First-principles data

When Li7TaO6 [R3] (-1.5% uniaxial strain along [1-100]) is calculated with PBEsol, the harmonic mean of the directional hole effective masses is 1.143 m_0, the total energy per atom referenced to zero strain is 0.968 meV atom⁻¹ and the uniaxial normal stress (compression negative) is -1.973 GPa. We ran optB86b-vdW on GeSn2C3 [C2/m] (remark: doubtful: it includes the strain energy of another functional's geometry) and found that its E_f is 0.86 eV atom⁻¹. When cubic BAs is calculated with MS2, the E_f is -0.12 eV atom⁻¹. We ran r2SCAN on xenotime YPO4 [I41/amd] and found that its calculated band-gap energy is 6.54 eV. In the lab, YPO4 (I41/amd) shows an optical gap of 8.55 eV (powder, 7 K, exciton peak in VUV luminescence excitation spectrum). We ran PBEsol on Mn2PtPd [Pmmm] and found that its longest center-to-vertex distance in the Pt coordination polyhedron is 2.758 Å. We ran MS2 on BaAl2TiO6 [R32] (remark: doubtful: it includes the strain energy of another functional's geometry) and found that its E_f is -2.84 eV atom⁻¹. We ran PET-MAD-S 1.6 (machine-learned potential) on zinc-blende CdTe [F-43m] (-4.5% uniaxial strain along [111]) and found that its lowest ω_opt(Γ) (< 0 if imaginary) is 138.5 cm^-1. When FeRu [P4/mmm] (+0.5% uniaxial strain along [100]) is calculated with r2SCAN+rVV10 (remark: doubtful), the calculated band-gap energy is 0.00 eV.